Compound	Space group	System	Functional	Result	experimental value
scandium aluminum nitride ScAlN2	P4/nmm	under 4.5 GPa	hybrid DFT (HSE06)	lattice constant a 3.053 Å; unit-cell edge length c 8.379 Å; volumetric mass density 4.249 g/cm3; average nearest-neighbor distance 1.996 Å; minimum first-shell distance around Al 1.914 Å; distance from aluminum to the furthest atom in its first coordination sphere 2.160 Å	-
aluminum tin telluride AlSnTe3	P-31m	-2% (0001) biaxial strain	r2SCAN+rVV10	lattice constant a 6.992 Å; unit-cell edge length c 7.399 Å; volumetric mass density 5.603 g/cm3; average nearest-neighbor distance 2.752 Å; minimum first-shell distance around Te 2.737 Å; distance from tellurium to the furthest atom in its first coordination sphere 2.823 Å	-
Zr2SSeTe2	P3m1	uniaxial [11-20] strain of +0.5%	r2SCAN+D3(BJ)	lattice constant a 3.856 Å; unit-cell edge length c 12.82 Å; volumetric mass density 5.501 g/cm3; average nearest-neighbor distance 2.716 Å; minimum first-shell distance around Zr 2.563 Å; distance from zirconium to the furthest atom in its first coordination sphere 2.909 Å	-
Sc3As2S	Immm	-	DFT (r2SCAN)	lattice constant a 3.811 Å; cell length b 5.394 Å; unit-cell edge length c 11.44 Å; volumetric mass density 4.475 g/cm3; average nearest-neighbor distance 2.694 Å	-
intermetallic V10InGa	C2/m	-2% (100) biaxial strain	DFT (r2SCAN)	lattice constant a 8.840 Å; cell length b 6.071 Å; unit-cell edge length c 6.427 Å; volumetric mass density 7.036 g/cm3; average nearest-neighbor distance 2.469 Å; minimum first-shell distance around Ga 2.675 Å	-
Al4CO4	Cmc21	-	hybrid DFT (HSE06)	lattice constant a 5.733 Å; cell length b 8.552 Å; unit-cell edge length c 9.097 Å; volumetric mass density 2.739 g/cm3; average nearest-neighbor distance 1.799 Å; minimum first-shell distance around C 1.899 Å	a = 5.76, b = 8.537, c = 9.121 Å (diffraction, on the paper's own axes)
intermetallic Mg2Zn3Al	R-3m	-	DFT (r2SCAN)	lattice constant a 5.208 Å; unit-cell edge length c 12.77 Å; volumetric mass density 4.513 g/cm3; average nearest-neighbor distance 2.754 Å; minimum first-shell distance around Zn 2.604 Å; distance from zinc to the furthest atom in its first coordination sphere 2.606 Å	-
chalcopyrite silver thioaluminate	-	+2.4% (001) biaxial strain	DFT (r2SCAN)	lattice constant a 5.860 Å; unit-cell edge length c 9.968 Å; volumetric mass density 3.861 g/cm3; average nearest-neighbor distance 2.345 Å; minimum first-shell distance around Ag 2.594 Å; distance from silver to the furthest atom in its first coordination sphere 2.594 Å	unstrained AgAlS2 (chalcopyrite, I-42d): a = 5.707, c = 10.28 Å (298 K), density 3.94 g/cm³